At the r2SCAN+D3(BJ) level, W3MoS4Te4 (Pm) shows a mean electron mass of 0.54 m_e. At the PBE level, the (010) surface plane of Ga$_{3}$PAsSb (Cm, no. 8) (t$_{film}$ = 8.2 Å) shows an electron affinity of 3.9 eV. According to vdW-DF-cx, a (100) thin film of WO$_{2}$ (roughly 10 angstroms thick) has a calculated band gap of 0.0 eV. According to LDA, a neutral Sc vacancy (V$_{\mathrm{Sc}}$) (site 1 of 2) in InScN$_{2}$ (P$\bar{3}$m1, no. 164) (supercell of 36 atoms) has a largest spin moment on one atom of 0.167 μB. According to PBEsol, a Sn-on-Ga substitution (Sn$_{\mathrm{Ga}}$) in GaP (I$\bar{4}$m2, no. 119) (1-in-16 doping, with +2.4% equibiaxial strain parallel to (001)) has a lattice constant a of 3.936 Å, a lattice constant c of 5.344 Å, a mean distance from the doped site to its 4 nearest neighbours of 2.528 Å and a change in volume per atom of 0.503 %. At the PBE level, a Se-on-Sb substitution (Se$_{\mathrm{Sb}}$) in InSb (1 in every 16 substituted) (remark: doubtful: it includes the strain energy of another functional's geometry) shows a substitution energy of -0.3 eV. According to PBEsol, the (010) surface plane of PtCoSi$_{2}$ (Pmc2$_{1}$, no. 26) (t$_{film}$ = 17.7 Å) has a density of states within about 0.2 eV of the Fermi level of 0.295 states/eV per atom. At the LDA level, Ni substituting for Co in C15 TiCo2 (Fd-3m) (1 in 16) (remark: doubtful: it includes the strain energy of another functional's geometry) shows a substitution energy of 0.1 eV. At the PBE level, a Ge-on-Si substitution (Ge$_{\mathrm{Si}}$) in FeCo$_{2}$Si (Fm$\bar{3}$m, no. 225) (dopant: Ge, 12.5%) shows a lattice constant a of 5.641 Å, a mean distance from the doped site to its 8 nearest neighbours of 2.473 Å and a change in volume per atom of 0.790 %. According to HSE06@PBE, a neutral S vacancy (V$_{\mathrm{S}}$) (next to 1 Ge) in Ag$_{2}$GeS$_{3}$ (Cm, no. 8) (supercell of 36 atoms) has a calculated widest gap near the Fermi level of 2.003 eV and a calculated gap between filled and empty levels of 2.003 eV. Measurements on undoped Ag2GeS3 (Cmc21) find a band gap of 2.04 eV (powder, UV-vis diffuse reflectance). At the PBE+D3(BJ) level, a 2D form of TiNiCl$_{6}$ (R3, no. 146) (N = 2 layers) shows an ionization energy of 6.9 eV. According to PBEsol+D3(BJ), neutral antisite As on the P sublattice (As$_{\mathrm{P}}$) (next to 3 Al and 1 Ga) in AlGa$_{2}$PAs$_{2}$ (Pm, no. 6) (vs. pure elements, 24 atoms/cell) (remark: doubtful: it includes the strain energy of another functional's geometry) has a defect formation energy of 0.2 eV. At the PBEsol level, the (001) surface plane of Zr$_{2}$HfN$_{3}$ (I4/mmm, no. 139) (t$_{film}$ = 20.4 Å) shows a mean distance to the nearest neighbour of 2.232 Å, a distance between the film's outermost nuclei of 18.20 Å and a shortest distance between two atoms of 2.157 Å. At the PW91 level, the (100) surface plane of β-Ga$_{2}$O$_{3}$ (C2/m, no. 12) (t$_{film}$ = 12.1 Å) shows an electron affinity of 5.2 eV. In experiments on it, the electron affinity is 4 eV (single crystal, (100) face, photoemission spectroscopy). At the r2SCAN level, Zn$_{2}$STe (R3m, no. 160) shows a lattice constant a of 4.074 Å and a lattice constant c of 19.98 Å. According to PBE+D3(BJ), Sb$_{2}$Cl$_{3}$I$_{3}$ (P31m, no. 157) has an energy of formation of -0.8 eV/atom.